Simulation summary

HSE06 hybrid DFT gives ordered inverse spinel zinc orthotitanate (remark: doubtful: it includes the strain energy of another functional's geometry) an energy of formation of -2.25 eV/atom. When it is measured, the formation enthalpy is -1649.8 kJ/mol (tetragonal, 298 K).
DFT-LDA gives rhombohedral SrTiO3 (STO) (space group R3m) a volume of 11.5 Å³/atom. In the lab, SrTiO3 (Pm-3m) shows a volume of 11.91 Å³/atom (diffraction).
r2SCAN meta-GGA predicts that Ru_{Rh}^{0} in trigonal Ru2Rh (space group P-3m1) (54-atom supercell) has a mean outward shift of the defect site's first shell of neighbours of -0.015 Å and a largest shift of a host atom of 0.017 Å.
PET-MAD-S 1.6 (machine-learned potential) predicts that As_{S} (site 5 of 5) in monoclinic Sn4S5SeTe2 (space group Pm) (sublattice concentration 1/10) (remark: doubtful: it includes the strain energy of another functional's geometry) has a substitution energy of 1.14 eV.
HSE06 hybrid DFT gives orthorhombic Cs2AuAs (space group Cmcm) an energy of formation of -0.54 eV/atom.
DFT (PBEsol) predicts that cubic Cs2TlMnCl6 (space group Fm-3m) has a bulk modulus of 24 GPa.
DFT (PBEsol) predicts that a neutral Ge vacancy (next to 3 Ge and 6 Sc) in Sc3Ge4 (space group Cmcm) (42-atom cell, Sc-rich) has a defect formation energy of 0.31 eV.
MS2 predicts that orthorhombic CsAuS(100) (space group Cmcm) (thickness t = 10.4 Å) has an electron affinity of 1.96 eV.
HSE06 hybrid DFT predicts that an atomically thin sheet of monoclinic V2MnBr6 (space group C2/m) (thickness of 2 layers) (remark: not the ground state) has a mean electron mass of 0.92 m_e.
HSE06 hybrid DFT predicts that the (100) surface of Cd2Zn3S2Se3 (space group Imm2) (8.0 Å film) has a surface energy of 0.34 J/m2.
r2SCAN meta-GGA gives Pb substituting for Ag in Ag2InSnTe4 (space group I-42m) (1 in 8) a density of states within about 0.4 eV of the Fermi level of 0.272 states/eV per atom.
HSE06 hybrid DFT gives Pt_{Ag}^{0} (8-fold site) in monoclinic Ag3PtF7 (space group Cm) (33-atom supercell) (remark: doubtful) a computed widest gap near the Fermi level of 0.891 eV.
HSE06 hybrid DFT gives hexagonal BaCaAs2 (space group P-6m2) a lattice constant a of 4.779 Å, a lattice constant c of 6.371 Å, a density of 4.312 g/cm³, a mean distance to the nearest neighbour of 2.862 Å and a mean distance from As to its nearest neighbour of 2.525 Å.
HSE06 hybrid DFT predicts that rhombohedral SrZnO2 (strontium zinc oxide) (space group R-3m) has a computed band gap of 3.80 eV. When SrZnO2 (Pnma) is measured, the band gap is 3.95 eV (nanostructure, optical absorption edge).
PET-OMAD-S (machine-learned potential) gives monoclinic CdBe2Se2S (space group Cc) a volume of 18.9 Å³/atom.
r2SCAN+rVV10 gives V_{Cd}^{0} (site 2 of 2) in rhombohedral CdSbO3 (space group R3) (30-atom supercell) (remark: doubtful) a net spin moment of the cell of 0.250 μB and a largest spin moment on one atom of 0.040 μB.